1. GeSiO4 in C2, -1.5% uniaxial strain along [001], other dimensions held: PBE+D3(BJ) theoretical smallest direct gap 4.121 eV
2. ordered In0.5Al0.5N in No. 122: optB88-vdW theoretical smallest direct gap 1.452 eV; vs experimental value: In0.5Al0.5N (alloy, wurtzite, P63mc): optical gap = 2.56 eV (film, sputtered on sapphire, degenerate n-type 10^20-10^21 cm-3, Burstein-Moss shifted)
3. TiSi7C8 in P3m1, -4.5% biaxial strain in the (0001) plane: PBE0 theoretical smallest direct gap 2.857 eV
4. WSSe in No. 164: HSE06 hybrid DFT theoretical smallest direct gap 2.241 eV; vs experimental value: WSSe (alloy, P63/mmc): optical gap = 1.77 eV (1 layer, micro-photoluminescence peak)